Simulation summary

| compound | space group | theory | result | expt. |
|---|---|---|---|---|
| full-Heusler Co2MnGe | - | r2SCAN+D4 | formation energy -0.30 eV/atom | formation enthalpy = -126.4 kJ/mol (powder, 298 K, high-temperature direct synthesis calorimetry) |
| GaV4S8 | F-43m | r2SCAN+D4 | isotropic shear modulus 52.5 GPa; isotropic Young's modulus 131 GPa; isotropic Poisson's ratio 0.244; elastic constant C11 143 GPa; elastic constant C12 56.1 GPa; elastic constant C13 56.1 GPa | - |
| Zn2MoO4(TeO3) | P2_1, No. 4 | vdW-DF2 | formation energy -1.79 eV/atom | - |
| cubic perovskite potassium trifluoromanganate | - | B3LYP | calculated band gap 5.17 eV | - |